Compound & Space group & System & experimental value & Method & Remark & Result \\
\hline
Nb2GaC MAX phase & P63/mmc & neutral C vacancy, 32-atom cell & - & DFT-r2SCAN & - & DOS within ~0.4 eV of E$_F$ 0.443 states/eV per atom \\
L10 NiPt(110) surface & P4/mmm & 7.7 Å thick & - & DFT-PBE & - & DOS within ~0.2 eV of E$_F$ 1.649 states/eV per atom; spin polarization ratio near the Fermi energy -53.46 %; maximum atom-resolved spin moment 0.823 μ_B \\
PbS & - & 2D sheet & - & DFT-PBEsol & - & direction-averaged hole mass m$_h$ (harmonic mean) 0.296 m_e \\
Hg$_2$PBr & R3m & - & - & DFT-PBE & - & atomic volume 31.8 Å³/atom \\
TiSn3S8 & R-3m & P substituting for S (next to 2 Sn and 1 Ti), 1 in 16 & - & DFT-PBEsol & doubtful & total magnetic moment per cell 0.964 μ_B; maximum atom-resolved spin moment 0.279 μ_B \\
θ-Al$_2$O$_3$(001) surface & - & 16.5 Å thick & Al2O3 (phase not stated): electron affinity 1.35 eV & DFT-PBE & - & CBM depth below vacuum 3.74 eV \\
ZrNCl & R$\bar{3}$m & 2D sheet, 1 ML & bulk ZrNCl (R-3m): band gap 3.0 eV & DFT-r2SCAN & - & calculated E$_g$ 2.20 eV \\
In$_3$GaSb$_3$P & Pm & - & - & DFT-HSE06 & doubtful: it includes the strain energy of another functional's geometry & mixing energy relative to In$_3$GaSb$_4$ and In$_3$GaP$_4$ in the Amm2 structure 42.62 meV/atom \\
NiSn$_3$O$_4$ & - & 2D sheet & - & DFT-HSE06 & - & calculated E$_g$ 2.47 eV \\
hcp Cu(0001) surface & - & 19.1 Å thick & Cu (Fm-3m): mean surface energy 1.67 J/m² & PET-OMat-S (machine-learned potential) & - & surface energy 1.40 J/m² \\
Mg$_2$CdZnO$_4$ & Amm2 & - & - & HSE06@PBE & - & calculated E$_g$ 2.96 eV \\
Sr2ZrTiO6 & I4/m & (100) surface, 11.1 Å film & - & HSE06+D3(BJ) & - & valence band maximum below the vacuum level 7.11 eV \\
LiF & Fm-3m & (001) surface, 9.8 Å film & bulk LiF (Fm-3m): band gap 13.7 eV (single crystal, direct) & HSE06+D3(BJ) & - & calculated smallest direct gap 8.542 eV \\
RuCuAl$_4$ & P4/mmm & Pt$_\text{Cu}$, x_Pt = 12.5% & - & DFT-PBE & - & DOS within ~0.4 eV of E$_F$ 0.369 states/eV per atom \\
Al$_5$GaN$_6$ & P31m & - & - & vdW-DF-cx & - & calculated largest spacing between adjacent energy levels near the Fermi level 3.915 eV; calculated occupied-unoccupied gap 3.915 eV \\
Ba$_2$CdAs$_2$(100) surface & Cmc2$_1$ & 4.6 Å thick & - & HSE06@PBE & - & valence band maximum below the vacuum level 2.97 eV \\
Cd$_3$Zn$_2$S$_4$Te & Cm & Be$_\text{Zn}$ (next to 1 S and 3 Te), on 1 of 6 sublattice sites & - & DFT (LDA) & - & lattice constant a 6.943 Å; cell length b 4.008 Å; cell length c 16.56 Å; average distance from the impurity site to the 4 nearest atoms 2.308 Å; relative change in volume per atom -1.609 % \\
beta-Ga$_2$O$_3$(100) surface & - & 6.1 Å thick & - & SevenNet-l3i5 (machine-learned potential) & - & surface energy 0.40 J/m² \\
ScAl$_3$O$_6$ & Cm & Vac$_\text{O}^{0}$ (next to 2 Al and 1 Sc), 30-atom supercell, referenced to the pure elements & - & DFT-PBEsol & - & E$_f$ 6.38 eV \\
Sc$_2$AlN$_3$ & Immm & Ti$_\text{Al}$, -1.5% biaxial strain in the (001) plane (cubic {110}), 1 in 5 substituted & - & optB88-vdW & - & calculated occupied-unoccupied gap 0.000 eV \\
ordered Mg$_{0.5}$Zn$_{0.5}$O & Cm & - & - & DFT-PBE & - & mixing energy relative to ZnO and MgO in the P63mc structure -7.578 meV/atom \\
ordered AlP$_{0.5}$As$_{0.5}$ & R3m & Se$_\text{P}$ (site 1 of 2), on 1 of 8 sublattice sites & - & DFT-PBEsol & doubtful & total magnetic moment per cell 0.334 μ_B; maximum atom-resolved spin moment 0.007 μ_B \\
HfGeSi$_4$N$_8$ & Pm & - & - & DFT-HSE06 & - & calculated E$_g$ 4.18 eV \\
HfZrTi$_2$O$_8$ & P2 & Hf$_\text{Ti}^{0}$ (site 1 of 2), 36-atom supercell & - & HSE06+D3(BJ)-ATM & - & calculated largest spacing between adjacent energy levels near the Fermi level 4.508 eV; calculated occupied-unoccupied gap 4.508 eV \\
MnFeB8 & P2/m & (110) surface, 5.0 Å film & - & DFT-PBE & - & DOS within ~0.2 eV of E$_F$ 0.206 states/eV per atom; spin polarization ratio near the Fermi energy 1.49 %; maximum atom-resolved spin moment 0.520 μ_B \\
AuSn3 & P4/mmm & - & - & DFT-PBEsol & doubtful & DOS within ~0.2 eV of E$_F$ 0.527 states/eV per atom; mean carrier speed at the Fermi energy 9.525 10⁵ m/s \\
Zr4CoAu & I422 & neutral Zr-on-Co antisite, 24-atom cell & - & optB88-vdW & - & DOS within ~0.4 eV of E$_F$ 1.292 states/eV per atom \\
VTaC$_2$(10$\bar{1}$0) surface & R$\bar{3}$m & 5.3 Å thick & - & DFT (LDA) & - & work function Φ 4.61 eV \\
NiPtO$_4$ & P2/m & 2D sheet, N = 2 layers & - & rev-vdW-DF2 & - & cleavage energy 0.34 J/m² \\
ZnO & - & N$_\text{O}$, on 1 of 18 sublattice sites & - & DFT-PBEsol & - & total magnetic moment per cell 0.908 μ_B; maximum atom-resolved spin moment 0.254 μ_B \\
NaCl & - & (110)-oriented film, thickness ≈ 8 Å & - & DFT-PBE & - & CBM depth below vacuum 2.04 eV \\
MgZn$_2$O$_3$(010) surface & Imm2 & 19.4 Å thick & - & DFT-PBEsol & - & CBM depth below vacuum 4.72 eV \\